We ran r²SCAN on CsCuH4 (I4/mcm) and found that its theoretical Eg (direct) is 4.13 eV. We ran HSE on In4GaP5 (C2) and found that its theoretical Eg (direct) is 1.54 eV. Experiment gives Ga0.2In0.8P (alloy, F-43m) a band gap of 1.54 eV (single crystal, 300 K, direct, absorption). We ran HSE on CdCl2-type nickel dichloride (R3̄m) and found that its theoretical Eg (direct) is 4.35 eV. Experiment gives NiCl2 (R-3m) a band gap of 4.7 eV (single crystal, 100 K, photoconductivity). When trigonal CaZn₂BiSb (P3m1) is calculated with HSE06+D3, the theoretical Eg (direct) is 0.19 eV, the density is 6.67 g/cc and the energy above the convex hull of competing phases is 23 meV per atom. When monoclinic MnF₃ (manganese trifluoride) (C2/c) is calculated with HSE, the theoretical Eg (direct) is 2.29 eV. When W2O3I4 (C2/m) is calculated with HSE06+D3, the theoretical Eg (direct) is 0.40 eV, the density is 6.54 g/cc and the energy above the convex hull of competing phases is 43 meV per atom. We ran r²SCAN+rVV10 on Cs2NaSbBr6 (Fm-3m) and found that its theoretical Eg (direct) is 2.98 eV. When monoclinic CsSnF₅ (C2/m) is calculated with r²SCAN, the theoretical Eg (direct) is 5.72 eV.